First-principles data

Q: What does DFT (PBE) give for a sheet of Ga2TeS (remark: doubtful)?
A: The E_vac − E_CBM is 4.61 eV.

Task: estimate the PW91 result for a sheet of 3R-molybdenum ditelluride (2 layers) (remark: doubtful).
Answer: E_vac − E_CBM 3.85 eV
As measured, MoTe2 (P63/mmc) has an electron affinity of 4.14 eV (film, 5.6 nm, UPS valence edge combined with the Tauc gap).

Q: What does DFT (PBE) give for a (11-20) slab of Ga₂AlAsSb₂ (space group #156) (4.3 Å film)?
A: The E_vac − E_CBM is 3.75 eV.

Q: What does DFT (PBE) give for a sheet of Sn2Ge2H?
A: The E_vac − E_CBM is 4.47 eV.

Q: What does hybrid DFT (HSE06) give for a (11-20) slab of SnGe₂S₃ (space group #156) (5.8 Å film)?
A: The E_vac − E_CBM is 3.81 eV.

Task: estimate the PBE+D4 result for a (10-10) slab of ZnO (zinc oxide) (8.5 Å film).
Answer: E_vac − E_CBM 4.78 eV
As measured, it has an electron affinity of 4.6 eV (single crystal, (10-10) face, sputtered and annealed, extrapolated to time zero after annealing, ARUPS).

Q: What does DFT (PBEsol) give for a (110) slab of Li₃Sb (lithium antimonide) (space group #225) (9.2 Å film)?
A: The E_vac − E_CBM is 2.92 eV.
Experimentally, Li3Sb (hexagonal, P63/mmc) has an electron affinity of 2.9 eV (n-type photocathode).

Q: What does PBE+D3(BJ) give for the (10-10) surface of MgZnO2 (space group R-3m) (4.4 Å film)?
A: The E_vac − E_CBM is 3.25 eV.